DFT results

According to DFT-PBE, Sc2AlN3 in P-3m1 has a formation enthalpy of -1.61 eV per atom.
At the DFT-PBEsol level, monoclinic LuSbP in C2 shows a density of 8.293 g cm⁻³, an average nearest-neighbor distance ⟨dNN⟩ of 2.695 Å, a length of lattice vector a of 5.604 Å, a unit-cell parameter b of 5.478 Å, a c-axis lattice parameter of 17.10 Å and a β angle of the conventional unit cell of 90.51 degrees.
At the DFT (r2SCAN) level, YPtSb in F-43m shows a lowest optical phonon frequency at Γ (imaginary shown as negative) of 124.8 cm^-1.
According to optB88-vdW, rhombohedral Ga2In3As5 in R3m has a formation enthalpy of -0.24 eV per atom.
According to DFT (r2SCAN), cubic CaNi2 in Fd-3m (on the lattice of CaPd2) has a density of states within about 0.2 eV of the Fermi energy of 0.912 states/eV per atom, a spin polarization P close to the Fermi level of -48.99 %, a VRH shear modulus G of 21.49 GPa, a Young's modulus (Voigt–Reuss–Hill average) of 52.17 GPa, an elastic constant C11 of 55.64 GPa and an elastic constant C12 of 17.74 GPa.
At the AM05 level, monoclinic Nb6C5 (-1.2% biaxial strain in the (001) plane) shows a density of states within about 0.4 eV of the Fermi energy of 0.333 states/eV per atom.
At the DFT (LDA) level, trigonal HfZrTiN3 in P3m1 (+1% uniaxial strain along [0001]) shows a density of states within about 0.2 eV of the Fermi energy of 0.336 states/eV per atom.
At the DFT-PBEsol level, cubic iridium monosilicide in P2_13 shows a density of 13.83 g cm⁻³, an average nearest-neighbor distance ⟨dNN⟩ of 2.470 Å, a length of lattice vector a of 4.730 Å and a mean bond length between the Ir site and its 7 nearest neighbours of 2.528 Å. In the lab, IrSi (Pnma) shows a density of 13.1 g/cm³.
According to DFT-PBE, trigonal Cs2AgGaCl6 in P-3m1 (+1.6% uniaxial strain along [0001]) has an average volume per atom of 32.5 Å³/atom.
At the DFT-PBE level, DyMnZn4 in Pmma shows a length of lattice vector a of 7.596 Å, a unit-cell parameter b of 3.980 Å and a c-axis lattice parameter of 6.988 Å.
According to MACE-MPA-0 (machine-learned potential), a sheet of Al2SeS has a formation enthalpy of -0.73 eV per atom.
At the DFT-PBE level, hexagonal silicon(IV) oxide in P6_322 shows a theoretical minimum direct energy gap of 5.558 eV. Experiment gives SiO2 (P42/mnm) an optical gap of 8.75 eV (single crystal, 290 K, optical absorption threshold).
According to MACE-MPA-0 (machine-learned potential), monoclinic YScTa2O8 in C2 (+1% biaxial strain in the (001) plane) has an average volume per atom of 12.1 Å³/atom.
At the MACE-MPA-0 (machine-learned potential) level, La2NiO4 in Fmmm (+4.5% shear strain between [001] and [110]) (remark: doubtful: the cells may differ in a second way, such as a distortion that only some of them made, so their differences needn't come from the stated change) shows a strain energy Es of 0.830 meV atom⁻¹.
At the MACE-MPA-0 (machine-learned potential) level, KBiHf2O6 in Amm2 shows a bulk modulus of 135 GPa.
According to AM05, tetragonal TiHfCN in P4/mmm (-1% biaxial strain in the (001) plane) has a theoretical band gap Eg of 0.00 eV.